Simulation summary

Calculations on Pd substituting for Cu in stannite Cu2CdSnSe4 in I-42m (10% Pd) with HSE06 (remark: doubtful: the result may have an error that comes from the set-up or the analysis) yield a theoretical width of the largest electronic gap close to EF of 0.280 eV. Experimentally, undoped Cu2CdSnSe4 (I-42m) has a band gap of 0.89 eV.
With r2SCAN, we obtain for a neutral Hg-on-Zn antisite (site 1 of 4) in MgHgZn4S6 in P3m1 (36-atom cell) a theoretical width of the largest electronic gap close to EF of 1.381 eV and a theoretical E_LUMO − E_HOMO of 1.381 eV.
Calculations on magnesium on the indium site (Mg_In) (site 1 of 3) in In₃GaAl₃P₇ in R3m (sublattice concentration 1/9) with SOGGA yield a theoretical width of the largest electronic gap close to EF of 0.839 eV and a theoretical E_LUMO − E_HOMO of 0.000 eV.
Calculations on aluminum on the zinc site (Al_Zn) (next to 2 Se and 2 Te) in HgZnSeTe in P1 (sublattice concentration 1/8) with HSE06 yield a theoretical width of the largest electronic gap close to EF of 0.770 eV and a theoretical E_LUMO − E_HOMO of 0.000 eV.
Calculations on a neutral vacancy on the selenium sublattice (V_Se) (site 4 of 4) in Mg₃Cd₃S₂Se₄ in Cm (supercell of 36 atoms) with DD-RSH-CAM yield a theoretical width of the largest electronic gap close to EF of 3.106 eV and a theoretical E_LUMO − E_HOMO of 3.106 eV.
With HSE06, we obtain for a neutral vacancy on the lead sublattice (V_Pb) (site 3 of 3) in Pb₃TeO₄I₂ in C2 (supercell of 30 atoms) a theoretical width of the largest electronic gap close to EF of 2.712 eV and a theoretical E_LUMO − E_HOMO of 0.000 eV.
With HSE06, we obtain for Al₃NP₂ in P3m1 a theoretical width of the largest electronic gap close to EF of 0.961 eV and a theoretical E_LUMO − E_HOMO of 0.961 eV.
With PBEsol, we obtain for Si substituting for P in GaAlPAs in P3m1 (1 in 9) a theoretical width of the largest electronic gap close to EF of 0.924 eV and a theoretical E_LUMO − E_HOMO of 0.000 eV.
With DD-r2SCANH, we obtain for CsRbNa₂Se₂ in P4mm a theoretical width of the largest electronic gap close to EF of 3.990 eV and a theoretical E_LUMO − E_HOMO of 3.990 eV.
Calculations on CsCuS in Cmcm with SOGGA yield a theoretical width of the largest electronic gap close to EF of 1.589 eV and a theoretical E_LUMO − E_HOMO of 1.589 eV.
With HSE06+D3(BJ), we obtain for Ag₂Bi₂O₂SSe in P4mm a theoretical width of the largest electronic gap close to EF of 1.213 eV and a theoretical E_LUMO − E_HOMO of 1.213 eV.
Calculations on a neutral As interstitial in Al4PAs3 in Pm (32-atom cell) with r2SCAN yield a theoretical width of the largest electronic gap close to EF of 0.875 eV and a theoretical E_LUMO − E_HOMO of 0.184 eV.
With DD-r2SCANH, we obtain for phosphorus on the oxygen site (P_O) in RaPdO₂ in Cmcm (sublattice concentration 1/16) a theoretical width of the largest electronic gap close to EF of 1.849 eV, a theoretical E_LUMO − E_HOMO of 1.849 eV, a total spin moment ms of the cell of 1 Bohr magnetons and a maximum local spin moment of 0.411 Bohr magnetons.
Calculations on NbVO₅ in Pmn2₁ with r2SCAN+rVV10 yield a theoretical width of the largest electronic gap close to EF of 2.077 eV and a theoretical E_LUMO − E_HOMO of 2.077 eV.
Calculations on tetragonal strontium hafnate in I4/mcm with HSE06 yield a theoretical width of the largest electronic gap close to EF of 5.635 eV and a theoretical E_LUMO − E_HOMO of 5.635 eV. Measurements on SrHfO3 (cubic perovskite, Pm-3m) find a band gap of 6.1 eV.
Calculations on a neutral Se vacancy in Cd3Zn3S4Se2 in P-4m2 (24-atom cell) with LDA yield a theoretical width of the largest electronic gap close to EF of 1.075 eV and a theoretical E_LUMO − E_HOMO of 1.075 eV.